compound; symmetry; system; method; remark; result; measured
tetragonal zirconium titanate; P-4m2, No. 115; pressure: 2 GPa; PBEsol; doubtful; conduction-band effective mass 0.98 m_0; -
rhombohedral Pb2Pd3Ge; R-3m, No. 166; -; r²SCAN+SOC; doubtful: it includes the strain energy of another functional's geometry; ΔH_f -0.2 eV atom⁻¹; -
tetragonal Ba3Y2S6; I4/mmm, No. 139; +2.25% shear deformation between [100] and [001]; PBE; -; "strain energy E_s 0.505 meV/atom; shear stress τ 0.237 GPa"; -
trigonal WTaS3Se; P3m1, No. 156; -; PBE+D3(BJ); -; V/N 19 Å3/atom; -
Y2Sc3N5; C2/m; +3% uniaxial strain along [100]; PET-OMAD-S (machine-learned potential); -; "strain energy E_s 11.10 meV/atom; uniaxial normal stress (compression negative) 9.564 GPa"; -
hexagonal zinc monosulfide; -; -; PBEsol; -; static k value 9; ZnS (F-43m): static permittivity = 8.37 (300 K)
GaAlN2; P3m1; +0.5% uniaxial strain along [1-100]; PBEsol; without LO-TO splitting; maximum zone-center phonon frequency (no LO-TO splitting) 698 1/cm; -
orthorhombic Sn2AsI; Pmc21, No. 26; uniaxial [001] strain of -2.4%, laterally clamped; rev-vdW-DF2; -; "D(E) averaged from about 0.2 eV below to about 0.2 eV above E_F 0.209 states/eV per atom; strain energy E_s 2.037 meV/atom; uniaxial normal stress (compression negative) -0.891 GPa"; -
TiN; P63/mmc; on the lattice of HfN; RPBE; -; D(E) averaged from about 0.2 eV below to about 0.2 eV above E_F 0.506 states/eV per atom; -
gamma-dimagnesium silicate; -; (001) in-plane biaxial strain of -3%; PET-OMat-S (machine-learned potential); -; "strain energy E_s 20.02 meV/atom; average in-plane stress (σ_xx + σ_yy)/2 (tensile > 0) -11.70 GPa"; -
tetragonal FeCoPt3Ni3; P-4m2, No. 115; -; SevenNet-l3i5 (machine-learned potential); without LO-TO splitting; maximum zone-center phonon frequency (no LO-TO splitting) 275 1/cm; -
CuO2; Fd-3m; -; r²SCAN; -; net magnetic moment μ 0.3 μB/atom; -